Calculated properties

Y$_2$Rh$_2$PbSi (Imma); hybrid DFT (HSE06); density of states within about 0.4 eV of the Fermi energy: 0.426 states/eV per atom; G$_{VRH}$: 50.23 GPa; isotropic Young's modulus in the Voigt–Reuss–Hill (VRH) scheme: 127.0 GPa; ω$_{max}$(Γ) of the simulation cell: 314.0 cm⁻¹; mixing energy relative to YRhSi and YRhPb in the P4/nmm structure: 59.70 meV per atom; Hill-averaged Poisson ratio: 0.265
CdZnSnSe$_4$ (I$\bar{4}$); mBEEF; harmonic mean of the directional hole effective masses: 0.402 m0
orthorhombic silicon disulfide; PBEsol on HSE06 bands + spin-orbit coupling; orientation-averaged electron mobility at 300 K: 80.86 cm²/(V s); isotropically averaged hole mobility (T = 300 K): 26.56 cm²/(V s)
Li3NbS3Te (R3m), +2% biaxial strain in the (0001) plane; DFT (PBEsol); computed direct band gap: 2.512 eV
stibnite (antimony sulfide), (001) in-plane biaxial strain of +4.5%, no out-of-plane cell relaxation; rVV10 (remark: without LO-TO splitting); maximum zone-center phonon frequency (no LO-TO splitting): 309 cm⁻¹
layered lithium niobite, uniaxial strain ε = +1% along [11$\bar{2}$0]; MN12-SX; computed bandgap: 2.41 eV
CaAg$_2$In (I4/mmm); r²SCAN+D3(BJ)-ATM; V/N: 21.1 Å³ per atom
silver orthophosphate (P$\bar{3}$m1); DFT (r2SCAN); V/N: 13.8 Å³ per atom; vs measured: Ag3PO4 (P-43n): volume 13.68 Å³/atom (diffraction)
I-Cu2WS4 (I-42m); DFT (LDA); V/N: 19.4 Å³ per atom
AgZn$_2$AlO$_4$ (I$\bar{4}$2m); DFT (LDA); CBM effective mass: 0.22 m0
γ-nitrogen (N); DD-RSH-CAM; computed bandgap: 14.83 eV; vs measured: N2 (Pa-3): optical gap 8.5 eV (film, 6 K, VUV absorption)
ordered Ba$_{0.5}$Ca$_{0.5}$AuAg (P$\bar{3}$m1); DFT (r2SCAN); E$_f$: -0.57 eV atom⁻¹
NbPtGa (F$\bar{4}$3m); hybrid DFT (HSE06); computed bandgap: 1.09 eV
HgSn$_3$Te$_3$Se (Amm2), fixed PbSn$_3$Te$_3$Se cell; PET-OMAD-S (machine-learned potential) (remark: without LO-TO splitting); maximum zone-center phonon frequency (no LO-TO splitting): 124 cm⁻¹
gallium arsenate (I$\bar{4}$); DFT (PBEsol); G$_{VRH}$: 13.89 GPa; isotropic Young's modulus in the Voigt–Reuss–Hill (VRH) scheme: 34.99 GPa; elastic modulus C$_{11}$: 49.69 GPa; elastic modulus C$_{12}$: -1.37 GPa; elastic modulus C$_{13}$: 21.62 GPa
TaIrRhZn (I$\bar{4}$m2); PET-OMat-S (machine-learned potential); G$_{VRH}$: 86.18 GPa; isotropic Young's modulus in the Voigt–Reuss–Hill (VRH) scheme: 229.7 GPa; elastic modulus C$_{11}$: 297.8 GPa; elastic modulus C$_{12}$: 171.9 GPa; elastic modulus C$_{13}$: 205.0 GPa; elastic modulus C$_{33}$: 306.9 GPa
KGaSnS$_4$ (I$\bar{4}$), under biaxial strain of -1.5% in the (001) plane; PET-MAD-S 1.6 (machine-learned potential); V/N: 28.0 Å³ per atom
ferroelectric LiNbO3 (R3c), +1.2% uniaxial strain along [0001]; DFT (PBEsol) (remark: without LO-TO splitting); maximum zone-center phonon frequency (no LO-TO splitting): 873 cm⁻¹; vs measured: unstrained LiNbO3 (R-3): highest zone-centre phonon 738 cm⁻¹ (powder, Raman scattering)
AgV$_2$Ga$_4$ (I4/mmm); hybrid DFT (HSE06); density of states within about 0.2 eV of the Fermi energy: 0.372 states/eV per atom
PdBr4 (I41md); DFT (r2SCAN); density of states within about 0.2 eV of the Fermi energy: 0.986 states/eV per atom
Pb$_3$Si$_4$Ge$_7$ (R3m); DFT (PBEsol); V/N: 25.3 Å³ per atom
AgAu$_2$Al (Cm), fixed MgAu$_2$Al cell; DFT (r2SCAN); density of states within about 0.2 eV of the Fermi energy: 0.290 states/eV per atom; average band velocity magnitude at E$_F$: 10.32 10⁵ m/s; directionally averaged bare plasma frequency: 7.559 eV; bulk resistivity × MFP, directional mean: 9.890 10⁻¹⁶ Ω m²
antimony(III) oxide (P2$_1$/c), (010) in-plane biaxial strain of -3.6%, no out-of-plane cell relaxation; r²SCAN+D3(BJ) (remark: doubtful: it relaxed to a cell whose proportions differ from the given one's by over 8%; without LO-TO splitting); maximum zone-center phonon frequency (no LO-TO splitting): 693 cm⁻¹; vs measured: unstrained Sb2O3 (Pccn): highest zone-centre phonon 683.3 cm⁻¹ (powder, Raman)
SrTiIrIn (F$\bar{4}$3m); PET-OMat-S (machine-learned potential); wavenumber of the lowest-lying optical phonon at the Brillouin zone centre (negative if imaginary): 95.00 cm⁻¹